DFT results

* vacancy-ordered double perovskite rubidium hexachlorotitanate: DFT (PBE) length of lattice vector a 10.25 Å, crystallographic density D$_{x}$ 2.661 g/cm^3, mean nearest-neighbour (NN) spacing 2.644 Å, shortest interatomic distance d$_{min}$ 2.362 Å [experiment: a = 9.92 Å (K2PtCl6 type), density = 2.92 g/cm³ (298 K)]
* diamond-cubic germanium: DFT (PBE) length of lattice vector a 5.764 Å [experiment: a = 5.646 Å (diamond, 300 K)]
* InGaS$_{2}$ (R3m, no. 160), zinc dopant on an indium site (ZnIn), substitution level 1/7: PBE+D3(BJ) length of lattice vector a 3.728 Å, c lattice constant 23.09 Å, mean distance between the dopant and its 4 nearest neighbours 2.366 Å, ΔV$_{atom}$/V$_{atom}$ -2.293 %
* Ga$_{4}$AlP$_{5}$ (Imm2, no. 44), carbon dopant on a phosphorus site (CP) (next to 4 Ga), 20% C doping: DFT (r2SCAN) length of lattice vector a 3.670 Å, b-axis length 18.89 Å, c lattice constant 5.329 Å, mean distance between the dopant and its 4 nearest neighbours 2.041 Å, ΔV$_{atom}$/V$_{atom}$ -9.112 %
* Zr2N2S (P63/mmc): DFT (r2SCAN) length of lattice vector a 3.617 Å, c lattice constant 12.87 Å [experiment: a = 3.611, c = 12.818 Å (diffraction)]
* CdI2-type rhodium ditelluride: PBE+D3(BJ) length of lattice vector a 3.908 Å, c lattice constant 5.286 Å [experiment: a = 3.92 Å (CdI2 type, high-temperature phase)]
* gamma-silicon nitride (Fd-3m, no. 227), carbon dopant on a nitrogen site (CN), 12.5% C doping: DFT (r2SCAN) length of lattice vector a 7.791 Å, mean distance between the dopant and its 4 nearest neighbours 1.897 Å, ΔV$_{atom}$/V$_{atom}$ 2.334 %
* MgCd$_{2}$Zn$_{3}$O$_{6}$ (C2, no. 5): DFT (PBE) length of lattice vector a 10.67 Å, b-axis length 4.787 Å, c lattice constant 6.759 Å